Computed values

Compound	Space group	Theory	Shear modulus μ [GPa]	Young's modulus [GPa]	Poisson ratio (ν)	Density [g/cm3]	Bulk modulus B [GPa]	Elastic anisotropy (universal index)	measured
CaLaPdZn	Amm2	r2SCAN meta-GGA	13.7	37.6	0.37	5.66	47.9	2.1	-
Co3Zn2Ge	C2/m	r2SCAN meta-GGA	87.0	220	0.26	9.05	155	0.93	-
BaAu₂ZnAl	I4̄m2	r2SCAN meta-GGA	14.9	41.3	0.38	8.98	58.2	2.4	-
MnHfTe₄	P2/m	r2SCAN+rVV10	13.8	35.9	0.30	7.12	27.1	2.2	-
SrGa₂(SeO₃)₄	P1̄	r2SCAN meta-GGA	33.8	85.7	0.27	4.66	58.7	0.69	-
Ca₃Pd₂Pt	Cmmm	r2SCAN meta-GGA	24.2	64.8	0.34	6.88	66.8	0.44	-
YIrAl₁₁	C2/m	r2SCAN meta-GGA	43.6	115	0.31	4.44	102	0.53	-
CaCo₅P₃	Cmcm	r2SCAN meta-GGA	99.1	250	0.26	6.23	174	0.29	-
RbAsF₆	R3̄	r2SCAN meta-GGA	9.7	24.8	0.28	3.79	18.4	1.3	-
cubic GaSb	-	r2SCAN+rVV10	34.9	86.7	0.24	5.59	55.9	0.43	shear modulus 34 GPa (polycrystal, 298 K), Young's modulus 85 GPa (polycrystal, 298 K), Poisson's ratio 0.248 (isotropic average of measured elastic constants), density 5.6137 g/cm³ (single crystal, 298 K), bulk modulus 56 GPa (zincblende)
SnI₂	C2/m	r2SCAN+rVV10	8.4	21.8	0.30	5.37	18.4	0.99	density 5.28 g/cm³ (monoclinic)
C₁₂H₁₇NO₄	C2/c	r2SCAN+rVV10	9.8	25.4	0.30	1.36	15.0	7.4	-
C₁₃H₉CoNO₅	C2/c	r2SCAN+rVV10	9.8	26.6	0.35	1.72	22.6	4.9	-
CaLa₂PtAl₃Ge₂	Amm2	r2SCAN meta-GGA	40.0	102	0.27	6.21	73.2	2.7	-
Ta3W2Mo3	Immm	r2SCAN meta-GGA	113	296	0.31	15.1	260	0.24	-
CaBiO₃	P2₁/c	r2SCAN meta-GGA	55.5	145	0.31	6.87	123	0.39	-
beta-KBiP₂Se₆	-	r2SCAN+rVV10	11.3	28.9	0.27	4.82	21.2	0.58	-
Sr₂ScVO₆	Fm3̄m	r2SCAN meta-GGA	102	256	0.25	4.99	172	0.02	-
Na₂MgSiO₄	Pc	r2SCAN meta-GGA	37.9	98.2	0.30	2.68	78.9	0.69	-
Zr4Ru3Cu	Pmmm	r2SCAN meta-GGA	63.7	170	0.34	8.77	173	0.34	-
V₂CoIrGe₂	Pm	r2SCAN meta-GGA	82.9	218	0.31	9.21	196	0.14	-
Cs₂AgHgCl₆	I4/mmm	r2SCAN+rVV10	12.5	31.5	0.26	4.51	21.9	0.48	-
La₄Zn	I4/mmm	r2SCAN meta-GGA	21.7	52.9	0.22	6.12	31.7	0.58	-
La₃Ag₃Sb₄	I4̄3d	r2SCAN+rVV10	39.3	99.7	0.27	7.74	71.7	0.02	-
La₂MnPt₃Ge₄	P4̄m2	r2SCAN meta-GGA	45.5	121	0.33	10.3	122	0.32	-
RhPt₃	I4/mmm	r2SCAN meta-GGA	90.2	242	0.34	19.1	253	0.48	RhPt3 (alloy, Fm-3m): Young's modulus 201.3 GPa (compiled from Darling)
Mn₂Rh	Cmcm	r2SCAN meta-GGA	80.0	200	0.25	8.45	134	1.1	-
Hf₆AuSb₂	P6̄2m	r2SCAN meta-GGA	64.1	166	0.29	13	132	0.30	-
ordered Ba₀.₅Sr₀.₅WO₄	I4̄m2	r2SCAN meta-GGA	17.6	48.2	0.37	5.50	60.5	9.1	-
Ba2LaB18	P4/mmm	r2SCAN meta-GGA	142	329	0.16	4.47	161	0.46	-
Y₃In₃ZrTe₈	R3̄m	r2SCAN+rVV10	22.1	52.8	0.19	5.63	28.5	0.93	-
Y₄IrAg₃	R3̄m	r2SCAN meta-GGA	30.7	82.2	0.34	7.96	84.3	0.07	-